| Formula | Symmetry | Case | Method | Remark | Result | experimental value |
|---|---|---|---|---|---|---|
| BeBrCl | #46 | - | r²SCAN+D3(BJ) | - | longest Cl bond length in the first coordination shell 2.025 Å | - |
| wurtzite Si<sub>0.5</sub>Ge<sub>0.5</sub> | - | - | MACE-MPA-0 (machine-learned potential) | - | Voigt–Reuss–Hill shear modulus 46.44 GPa; polycrystalline Young's modulus (Hill) 116.0 GPa; relative energy vs. the Cm polymorph 14.87 meV per atom | - |
| WZ indium monophosphide | - | - | PBEsol | - | lowest ω<sub>opt</sub>(Γ) (< 0 if imaginary) 50.18 cm^-1 | - |
| L11 CuNi | #166 | at 3 GPa | EAM (force field) | without LO-TO splitting | top zone-centre optical mode 297 cm^-1 | - |
| Cs<sub>3</sub>NbO<sub>8</sub> | #121 | on the lattice of Rb3NbO8 | PBEsol | - | lowest ω<sub>opt</sub>(Γ) (< 0 if imaginary) 50.04 cm^-1; one-third of the trace of the high-frequency dielectric tensor 3.312; mean long-wavelength refractive index 1.820; birefringence n<sub>∥</sub> − n<sub>⊥</sub> relative to the optic axis 0.006 | - |
| OSe<sub>3</sub>W<sub>2</sub> | - | 2D sheet | PBE | doubtful | E<sub>vac</sub> − E<sub>VBM</sub> 4.55 eV | - |
| LiAlTe2 | Amm2 | - | LDA | - | ⟨v<sub>F</sub>⟩ 6.496 10⁵ m/s | - |
| S<sub>2</sub>Se<sub>2</sub>SnTi | #156 | - | rVV10 | - | second-order elastic constant C<sub>44</sub> 8.20 GPa; Hill-averaged Poisson ratio 0.275 | - |
| Ni<sub>3</sub>PtSi<sub>4</sub> | #6 | +1.5% biaxial strain in the (001) plane | PBEsol | - | electronic density of states near the Fermi level (within about 0.2 eV) 0.258 states/eV per atom; E<sub>strain</sub> 5.086 meV per atom; direction-averaged in-plane stress σ<sub>ip</sub> (positive for tension) 4.339 GPa | - |
| C<sub>3</sub>Sn<sub>2</sub> | #160 | - | r²SCAN+rVV10 | - | V/N 14.1 Å³ per atom | - |
| LaOS | #64 | -2.25% biaxial strain in the (001) plane | r2SCAN | - | lattice parameter along the a axis 12.96 Å; b 5.811 Å; c 6.039 Å; volumetric mass density 5.463 g/cc; average nearest-neighbor distance ⟨d<sub>NN</sub>⟩ 2.277 Å; shortest La–neighbor distance in the first coordination shell 2.375 Å | LaOS (Cmce): a = 13.215, b = 5.943, c = 5.938 Å (diffraction, on the paper's own axes) |
| ordered GaP<sub>0.5</sub>As<sub>0.5</sub> | #156 | +4.5% shear strain between [11-20] and [1-100] | PBEsol+D3 | - | orientationally averaged effective hole mass (harmonic average) 0.158 m₀; E<sub>strain</sub> 6.255 meV per atom; τ<sub>shear</sub> 2.074 GPa | - |